K2Te (potassium telluride) [P6_3/mmc]
functional: DFT-PBEsol
volume: 36 Å³/atom
experiment: K2Te (Fm-3m): volume 46.50 Å³/atom (diffraction)

MgSiO3 [Cm], pressurized to 10 GPa
functional: rigid-ion Morse (force field)
volume: 9 Å³/atom
experiment: MgSiO3 (Pbca) at ambient pressure: volume 10.39 Å³/atom (diffraction)

Cr3TaCN3 [P3m1], +1.6% uniaxial strain along [0001]
functional: DFT-PBEsol
volume: 9 Å³/atom

Ni4SiGe3 [Pm]
functional: DFT-PBEsol
volume: 13 Å³/atom

MoWS2Se2 [P-6m2], uniaxial [1-100] strain of -0.5%
functional: GFN1-xTB (tight binding)
remark: doubtful: it relaxed to a cell whose proportions differ from the given one's by over 8%
volume: 18 Å³/atom

intermetallic LiMg2Ag [Fm-3m], uniaxial [111] strain of -0.75%
functional: DFT-PBE
volume: 19 Å³/atom

BaSrTi2O6 (barium strontium titanium oxide) [I4mm], +2.4% (001) biaxial strain
functional: DFT-PBE
volume: 13 Å³/atom

HfGeSi2O8 [Pmmm]
functional: PET-OMat-S (machine-learned potential)
volume: 10 Å³/atom

21R-SiC
functional: DFT (LDA)
volume: 10 Å³/atom
experiment: SiC (P3m1): volume 10.33 Å³/atom (diffraction)

rock salt AgBr [Fm-3m], +0.5% (111) biaxial strain
functional: AM05
volume: 24 Å³/atom
experiment: unstrained AgBr (Fm-3m): volume 24.07 Å³/atom (diffraction)

Tl2Te5 (thallium telluride) [I4/m]
functional: DFT-PBEsol
volume: 34 Å³/atom

Mg3Cd3Sb4 (magnesium cadmium antimonide) [P-42m], pressurized to 1.5 GPa
functional: PET-MAD-S 1.6 (machine-learned potential)
volume: 29 Å³/atom

Hf2ZrNbO8 (hafnium zirconium niobium oxide) [Pmm2]
functional: PET-OMat-S (machine-learned potential)
volume: 11 Å³/atom

fluorite-type PtAl2 [Fm-3m]
functional: PET-OMAD-S (machine-learned potential)
volume: 17 Å³/atom
experiment: volume 17.20 Å³/atom (diffraction)

RuCoNi2Ge4 (ruthenium cobalt nickel germanide) [Pm], +3% (001) biaxial strain
functional: MACE-MPA-0 (machine-learned potential)
volume: 15 Å³/atom

PtPdSi2 (platinum palladium silicide) [Pmc2_1]
functional: SevenNet-0 (machine-learned potential)
volume: 15 Å³/atom

Sn2SSe3 [P-3m1]
functional: PBE+D3(BJ)
volume: 25 Å³/atom

Mg2Pb3Se5 (magnesium lead selenide) [I4/mmm], uniaxial [100] strain of +0.8%
functional: DFT-PBE
volume: 27 Å³/atom

MnO [I-4m2], -1.5% biaxial strain in the (001) plane
functional: rigid-ion Morse (force field)
volume: 14 Å³/atom
experiment: unstrained MnO (Fm-3m): volume 10.97 Å³/atom (diffraction)

Sn5S2Se3 [R-3m], uniaxial [100] strain of -1%
functional: CHGNet 0.3.0 (machine-learned potential)
volume: 27 Å³/atom

CdZnTe2 (cadmium zinc telluride) [P3m1]
functional: PET-OMat-S (machine-learned potential)
volume: 33 Å³/atom

SnSiC2 [P63mc]
functional: DFT-PBEsol
volume: 13 Å³/atom

CuCoGeSi [Pmc2_1], uniaxial [010] strain of +1.2%
functional: PET-OMat-S (machine-learned potential)
volume: 13 Å³/atom

Ag2Co3F8 [R-3m]
functional: rev-vdW-DF2
volume: 14 Å³/atom

Zn4S3Se [P3m1], +2% uniaxial strain along [11-20]
functional: DFT-PBEsol
volume: 20 Å³/atom

ZrSiS4 [Cmmm]
functional: SevenNet-l3i5 (machine-learned potential)
volume: 21 Å³/atom

Ca5Fe17Ge8 [Amm2]
functional: DFT-PBE
volume: 16 Å³/atom

CdSnP2 [R3m], -2.4% uniaxial strain along [1-100]
functional: DFT (LDA)
volume: 24 Å³/atom

Cd3ZnTe4 [Cmmm]
functional: DFT-r2SCAN
volume: 28 Å³/atom

intermetallic TiTa [Cmmm], uniaxial [100] strain of -0.8%
functional: DFT-r2SCAN
volume: 18 Å³/atom

Hf4S7Se [P3m1], -2.25% (0001) biaxial strain
functional: r2SCAN+rVV10
volume: 22 Å³/atom

PbC7 (lead carbide) [P-6m2]
functional: GFN1-xTB (tight binding)
remark: doubtful: it relaxed to a cell whose proportions differ from the given one's by over 8%
volume: 12 Å³/atom